First-principles data

At the r2SCAN level, triclinic Mg4ZnSSe4 (P1, no. 1) shows an atomic volume of 24.7 Å^3/atom.
At the HISS+SOC level, trigonal PdNi2InSb (P3m1, no. 156) (+3% biaxial strain in the (0001) plane) shows an atomic volume of 16.7 Å^3/atom.
According to EAM (force field), CoCu5Pd3 (Imm2) (at 5 GPa) has an atomic volume of 12.4 Å^3/atom.
According to r2SCAN+D3(BJ), Xe (R-3m) (at 4 GPa) has an atomic volume of 42.1 Å^3/atom.
According to HSE12s, orthorhombic PbZn3S2Se2 (Pmm2, no. 25) has an atomic volume of 24.8 Å^3/atom.
According to optB88-vdW, hexagonal Y3RuSn3Ge2 (P-62m, no. 189) has an atomic volume of 23.4 Å^3/atom.
At the r2SCAN level, TaTiAl10 (R-3) (-1% biaxial strain in the (11-20) plane) shows an atomic volume of 15.7 Å^3/atom.
At the r2SCAN level, tetragonal TlAlPAs (I4_1md, no. 109) shows an atomic volume of 20.8 Å^3/atom.
According to r2SCAN+D3(BJ), C4H5N3O5 (P-1) (at 2 GPa) has an atomic volume of 8.6 Å^3/atom. Experiment gives C4H5N3O5 (P-1) at ambient pressure a volume of 9.84 Å³/atom (170 K, diffraction).
At the MACE-MPA-0 (machine-learned potential) level, hexagonal Fe6AlGe2 (P-62m, no. 189) shows an atomic volume of 12.5 Å^3/atom.
According to HSE06+D3, cubic krypton (Fm-3m, no. 225) (at 1.5 GPa) has an atomic volume of 39.9 Å^3/atom.
According to SevenNet-l3i5 (machine-learned potential), tetragonal BaLaTi2N5 (P4/mmm, no. 123) has an atomic volume of 14.4 Å^3/atom.
According to r2SCAN, rhombohedral InGaAl5N7 (R3m, no. 160) has an atomic volume of 11.2 Å^3/atom.
According to GFN1-xTB (tight binding), W2MoSe6 (P-6m2) (-1.5% biaxial strain in the (0001) plane) (remark: doubtful: it relaxed to a cell whose proportions differ from the given one's by over 8%) has an atomic volume of 19.2 Å^3/atom.
At the PBEsol level, hexagonal zinc telluride (P6_3mc, no. 186) (started as P63mc (form 1)) shows an atomic volume of 27.9 Å^3/atom. As measured, ZnTe (F-43m) has a volume of 28.22 Å³/atom (diffraction).
According to PBEsol, tetragonal HfZrNb2Ga2 (P4/mmm, no. 123) has an atomic volume of 18.2 Å^3/atom.